First-principles data

Ba₂Sc₂Bi₂As (I4/mmm, tetragonal) was studied in r2SCAN+rVV10, where its ε_1 at 633 nm equals 9.4 and its ε″(633 nm) equals 12.

LiEuF3 (Pm-3m) was studied in r2SCAN meta-GGA, where its electron effective mass for density of states calculations equals 0.57 m0, its N_C (300 K) equals 1.1e+19 cm^-3, its ΔE to next CB (same spin) equals 0.00 eV, its energy separation to the opposite-spin conduction band minimum equals 0.93 eV, its m_h equals 39 m0 and its E(VB) − E(VB−1) in the spin channel of the valence-band maximum equals 0.00 eV.

Sr₂CuZn₂Sb₃ (P6₃/mmc, hexagonal) was studied in r2SCAN+rVV10, where its calculated bandgap energy equals 0.00 eV.

Within r2SCAN meta-GGA, Rh₆Zn₅Sb (Immm, orthorhombic) is found to have an elastic stiffness constant C11 of 324 GPa, an elastic stiffness constant C12 of 152 GPa, an elastic stiffness constant C13 of 111 GPa, an elastic stiffness constant C22 of 278 GPa, an elastic stiffness constant C23 of 150 GPa and an elastic stiffness constant C33 of 318 GPa.

Within r2SCAN meta-GGA, Yb₂Cu₂In (P4/mbm, tetragonal) is found to have a 400–700 nm absorption cross section per volume of a sphere in water in the small-particle limit of 25 μm²/μm³ and a 700–1350 nm absorption cross section per volume of a sphere in water in the small-particle limit of 4.6 μm²/μm³.

Rb₂Zn(SeO₄)₂·6H₂O (P2₁/c, monoclinic) was studied in r2SCAN meta-GGA, where its band-gap shift per unit pressure equals -16.4 meV/GPa, its calculated dE_g/d ln V equals 0.43 eV, its calculated slope of the minimum direct gap vs. ln(V/V_0) equals -0.76 eV and its K equals 26.0 GPa.

Sr₂MgFeO₆ (Fm3̄m, cubic) was studied in r2SCAN+U, where its magnetization equals 0.40 T and its spin polarization at E_F equals -100 %.

Within r2SCAN meta-GGA, Cu3WSe4 (P-43m) is found to have a W–Se nearest-neighbor distance of 2.42 Å and a Cu–Se nearest-neighbor distance of 2.43 Å.

CoRhGa2 (Fm-3m) was studied in r2SCAN meta-GGA, where its lightness in the CIE L*a*b* color space equals 77, its color coordinate a* equals 1, its CIELAB b* (+ yellow, − blue) equals 6 and its CIE 1976 a,b chroma equals 6.

Within r2SCAN meta-GGA, SrMg2Pt3 (P6/mmm) is found to have a reflectance at a wavelength of 450 nm of 50 %, a reflectance at a wavelength of 550 nm of 51 %, a reflectance at a wavelength of 633 nm of 70 % and a reflectance at a wavelength of 650 nm of 70 %.

Y₅CuGa₄ (P4/mmm, tetragonal) was studied in r2SCAN meta-GGA, where its reflectance at a wavelength of 450 nm equals 61 %, its reflectance at a wavelength of 550 nm equals 58 %, its reflectance at a wavelength of 633 nm equals 60 % and its reflectance at a wavelength of 650 nm equals 60 %.

Within r2SCAN shifted to the HSE06 gap, strontium stannate (C2/c, monoclinic) is found to have an E_onset (direct absorption, α = 1/μm) of 4.24 eV, a calculated onset energy in excess of the band gap E_g of 0.23 eV, an E_onset (direct absorption, α = 10/μm) of 5.26 eV, an optical absorption coefficient for vertical transitions at a wavelength of 589 nm of 0.00 per μm and a theoretical maximum power conversion efficiency of a 0.5 μm thick solar cell from direct absorption of 0.0 %.

Within r2SCAN meta-GGA, Nb₁₂ZnAl₃ (Pmmm, orthorhombic) is found to have a (ρλ)_max (worst transport axis) of 11.3 ×10⁻¹⁶ Ω m².

Within r2SCAN meta-GGA, SnSb₄O₁₂ (I4/mmm, tetragonal) is found to have an enthalpy of formation of -1.40 eV/atom.

C₁₃H₁₃BrN₂O₄ (P1̄, triclinic) was studied in r2SCAN+rVV10, where its E_hull equals 396 meV atom⁻¹, its E_coh equals 4.77 eV/atom and its crystallographic density D_x equals 1.80 g/cm³.

Within r2SCAN+U, K₂CoPt₂O₆ (C2/m, monoclinic) is found to have an E_hull of 0.0 meV atom⁻¹, a crystallographic density D_x of 6.79 g/cm³ and a formation energy with SOC of -1.252 eV/atom.

Cs₂CuMnBr₆ (P4/nmm, tetragonal) was studied in r2SCAN+U+rVV10, where its m_e* equals 0.84 m0.

Within r2SCAN meta-GGA, YWN₃ (R3c, rhombohedral) is found to have a crystallographic density D_x of 8.55 g/cm³.

Within r2SCAN+rVV10, Nb₃I₇Cl (P3m1, trigonal) is found to have a magnitude of e²qQ/h at the Cl site of 1.21 MHz and a highest Cl NQR frequency of 0.604 MHz.

Within r2SCAN meta-GGA, Nd2ThS5 (Pnma) (remark: 4f levels left out) is found to have an E_hull of 0.0 meV atom⁻¹, a crystallographic density D_x of 5.97 g/cm³ and a formation energy with SOC of -2.354 eV/atom.

gadolinium monosilicide (Pnma, orthorhombic) was studied in r2SCAN meta-GGA, where its net magnetic moment μ equals 0.00 Bohr magnetons per atom. As measured, it has a saturation moment per atom of 3.65 μB (single crystal, in a saturating field, 4.2 K, pulsed-field magnetization up to 40 T).

Within r2SCAN meta-GGA, Hf3CuAu2Zn3 (P-62m) is found to have a (ρλ)_max (worst transport axis) of 305 ×10⁻¹⁶ Ω m².

Within r2SCAN+rVV10 shifted to the HSE06 gap, NH₄CdBr₃ (Pnma, orthorhombic) is found to have an E_onset (direct absorption, α = 1/μm) of 4.23 eV, a calculated onset energy in excess of the band gap E_g of 0.17 eV, an E_onset (direct absorption, α = 10/μm) of 5.00 eV, an optical absorption coefficient for vertical transitions at a wavelength of 589 nm of 0.00 per μm and a theoretical maximum power conversion efficiency of a 0.5 μm thick solar cell from direct absorption of 0.0 %.

FeP₃O₁₁ (C2/c, monoclinic) was studied in r2SCAN+U shifted to the HSE06 gap, where its E_onset (direct absorption, α = 1/μm) equals 4.05 eV, its calculated onset energy in excess of the band gap E_g equals 0.01 eV, its E_onset (direct absorption, α = 10/μm) equals 4.87 eV, its optical absorption coefficient for vertical transitions at a wavelength of 589 nm equals 0.00 per μm and its theoretical maximum power conversion efficiency of a 0.5 μm thick solar cell from direct absorption equals 0.0 %.

Within r2SCAN meta-GGA, Tl2Mn2ZrSe4 (C2/m) is found to have a size of the spin moment per manganese atom with spin-orbit interaction included of 3.90 μ_B and a size of the spin moment per zirconium atom with spin-orbit interaction included of 0.62 μ_B.

Within r2SCAN meta-GGA, Mg₃Ag₅ (P4/mmm, tetragonal) is found to have a mean Bader basin volume V_Bader of Mg of 6.2 Å^3 and a mean Bader basin volume V_Bader of Ag of 24.7 Å^3.

Rb₂AsOF₅ (I4mm, tetragonal) was studied in r2SCAN meta-GGA, where its V/N equals 17.4 Å³/atom.

Within r2SCAN meta-GGA, Ba₆NiPt (P3̄1c, trigonal) is found to have a Ba–Ni nearest-neighbor distance of 3.15 Å and a Ba–Pt nearest-neighbor distance of 3.16 Å.

LaHBr2 (P63/mmc) was studied in r2SCAN+rVV10, where its electron effective mass for density of states calculations equals 4.7 m0, its N_C (300 K) equals 2.6e+20 cm^-3, its energy separation between the two lowest conduction bands equals 0.00 eV, its m_h equals 2.8 m0, its hole density-of-states effective mass equals 4.0 m0 and its 300 K effective density of valence-band states N_V equals 2e+20 cm^-3.

Within r2SCAN meta-GGA, Zr6Os7Al16 (Fm-3m) is found to have a mean Bader basin volume V_Bader of Zr of 16.2 Å^3, a mean Bader basin volume V_Bader of Os of 36.5 Å^3 and a mean Bader basin volume V_Bader of Al of 7.2 Å^3.

Na3WF8 (C2/c) was studied in r2SCAN+U, where its main component V_zz of the EFG tensor at W equals -21.5 ×10²¹ V/m² and its quadrupole asymmetry parameter for tungsten equals 0.46.

Ca₂As (I4/mmm, tetragonal) was studied in r2SCAN+rVV10, where its interband imaginary permittivity ε″ at 0.5 eV equals 2.9, its interband imaginary permittivity ε″ at 0.75 eV equals 3.0, its interband imaginary permittivity ε″ at 1 eV equals 2.8, its interband imaginary permittivity ε″ at 1.25 eV equals 3.0, its interband imaginary permittivity ε″ at 1.5 eV equals 4.1 and its interband imaginary permittivity ε″ at 2 eV equals 4.7.